| Crystal | Space group | Case | measured | Method | Remark | Result |
|---|---|---|---|---|---|---|
| rock-salt ScSb | Fm-3m | - | a = 5.859 Å (NaCl type) | GGA-PBEsol | - | a-axis length 5.803 Å; ρ 5.667 g/cm3; nearest-neighbor distance averaged over all atoms 2.901 Å |
| Ti2AlN | P63/mmc | at 10 GPa | Ti2AlN (H phase, P63/mmc) at ambient pressure: density 4.29 g/cm³ (from X-ray lattice parameters); Ti2AlN (H phase, hexagonal, P63/mmc) at ambient pressure: a = 2.994, c = 13.61 Å | GGA-PBEsol | - | a-axis length 2.912 Å; c-axis lattice parameter 13.29 Å; ρ 4.653 g/cm3; nearest-neighbor distance averaged over all atoms 2.214 Å; shortest Ti–X distance (X in the first shell) 2.036 Å; longest Ti–neighbour distance in the first coordination sphere 2.036 Å |
| Hg4SeTe3 | P-4m2 | - | - | GGA-PBEsol | - | a-axis length 4.554 Å; c-axis lattice parameter 12.79 Å; ρ 7.912 g/cm3; nearest-neighbor distance averaged over all atoms 2.769 Å |
| PdNiSn2 | #164 | - | - | GGA-PBEsol | - | a-axis length 3.995 Å; c-axis lattice parameter 5.272 Å; ρ 9.172 g/cm3; nearest-neighbor distance averaged over all atoms 2.612 Å |
| zinc blende CdSe | - | - | a = 6.05 Å (β (cubic)), density 5.66 g/cm³ (zinc blende) | GGA-PBEsol | - | a-axis length 6.090 Å; ρ 5.629 g/cm3; nearest-neighbor distance averaged over all atoms 2.637 Å; shortest Se–X distance (X in the first shell) 2.637 Å; longest Se–neighbour distance in the first coordination sphere 2.637 Å |
| fcc Ca | - | - | a = 5.58 Å, density 1.55 g/cm³ (fc cubic, 293 K) | GGA-PBEsol | - | a-axis length 5.455 Å; ρ 1.640 g/cm3; nearest-neighbor distance averaged over all atoms 3.857 Å; shortest Ca–X distance (X in the first shell) 3.857 Å; longest Ca–neighbour distance in the first coordination sphere 3.857 Å |
| BN | P-6m2 | -1% biaxial strain in the (0001) plane | unstrained BN (cubic, F-43m): density 3.49 g/cm³ (polycrystal, compact pressed at 2440 C, no residual graphitic BN, water immersion); unstrained BN (α, hexagonal, P-6m2): a = 2.504, c = 6.661 Å | rev-vdW-DF2 | - | a-axis length 2.487 Å; ρ 2.360 g/cm3; nearest-neighbor distance averaged over all atoms 1.436 Å; shortest N–X distance (X in the first shell) 1.436 Å; longest N–neighbour distance in the first coordination sphere 1.436 Å; out-of-plane strain ε_⊥ for the (0001) orientation 0.025 % |
| Ti2CS MAX phase | - | -1% biaxial strain in the (0001) plane | unstrained Ti2CS (211 MAX phase, P63/mmc): density 4.6 g/cm³; unstrained Ti2CS (hexagonal, P63/mmc): a = 3.21, c = 11.2 Å | GGA-PBEsol | - | a-axis length 3.133 Å; c-axis lattice parameter 11.21 Å; ρ 4.870 g/cm3; nearest-neighbor distance averaged over all atoms 2.214 Å; shortest S–X distance (X in the first shell) 2.471 Å; longest S–neighbour distance in the first coordination sphere 2.471 Å |
| WC-type NbN | - | at 3 GPa | NbN (WC type, P-6m2) at ambient pressure: a = 2.95 Å (Nb-rich limit of homogeneity range); NbN (hexagonal) at ambient pressure: density 8.4 g/cm³ | GGA-PBEsol | - | a-axis length 2.926 Å; c-axis lattice parameter 2.849 Å; ρ 8.404 g/cm3; nearest-neighbor distance averaged over all atoms 2.210 Å; shortest Nb–X distance (X in the first shell) 2.210 Å; longest Nb–neighbour distance in the first coordination sphere 2.210 Å |
| antifluorite Li2Te | #225 | -1.2% uniaxial strain along [111] | unstrained Li2Te (antifluorite, Fm-3m): a = 6.504 Å; unstrained Li2Te (fluorite, Fm-3m): density 3.39 g/cm³ (X-ray) | GGA-PBEsol | - | a-axis length 6.432 Å; ρ 3.532 g/cm3; nearest-neighbor distance averaged over all atoms 2.770 Å; shortest Te–X distance (X in the first shell) 2.770 Å; longest Te–neighbour distance in the first coordination sphere 2.790 Å; average transverse strain 0.236 % |
| cooperite (PtS) | - | - | a = 3.47, c = 6.11 Å (cooperite, 298 K, X-ray diffraction), density 10.25 g/cm³ | r²SCAN | - | a-axis length 3.496 Å; c-axis lattice parameter 6.111 Å; ρ 10.10 g/cm3; nearest-neighbor distance averaged over all atoms 2.322 Å; shortest S–X distance (X in the first shell) 2.322 Å; longest S–neighbour distance in the first coordination sphere 2.322 Å |
| rock salt NaBr | - | at 2 GPa | NaBr (NaCl structure, Fm-3m) at ambient pressure: a = 5.977 Å (299 K); NaBr (cubic, Fm-3m) at ambient pressure: density 3.203 g/cm³ (298 K) | GGA-PBEsol | - | a-axis length 5.768 Å; ρ 3.562 g/cm3; nearest-neighbor distance averaged over all atoms 2.884 Å; shortest Na–X distance (X in the first shell) 2.884 Å; longest Na–neighbour distance in the first coordination sphere 2.884 Å; volume change -7.319 % |
| ferroelectric NaNO2 | - | +1% biaxial strain in the (010) plane | NaNO2 (Imm2): a = 3.518, b = 5.382, c = 5.535 Å (120 K, on the paper's own axes) | r²SCAN | doubtful | a-axis length 3.492 Å; shortest Na–X distance (X in the first shell) 2.431 Å; longest Na–neighbour distance in the first coordination sphere 2.587 Å |
| TiRuNiAl | #99 | - | - | GGA-PBEsol | - | a-axis length 3.038 Å; c-axis lattice parameter 5.692 Å; ρ 7.416 g/cm3; nearest-neighbor distance averaged over all atoms 2.554 Å |
| cassiterite (SnO2) | - | at 3 GPa | SnO2 (P42/mnm) at ambient pressure: density 6.99 g/cm³; SnO2 (rutile, P42/mnm) at ambient pressure: a = 4.734, c = 3.185 Å | GGA-PBEsol | - | a-axis length 4.743 Å; c-axis lattice parameter 3.208 Å; ρ 6.936 g/cm3; nearest-neighbor distance averaged over all atoms 2.053 Å; shortest O–X distance (X in the first shell) 2.053 Å; longest O–neighbour distance in the first coordination sphere 2.065 Å |
| ZrRuNiSi2 | #119 | - | - | GGA-PBEsol | - | a-axis length 3.798 Å; c-axis lattice parameter 9.910 Å; ρ 7.138 g/cm3; nearest-neighbor distance averaged over all atoms 2.433 Å |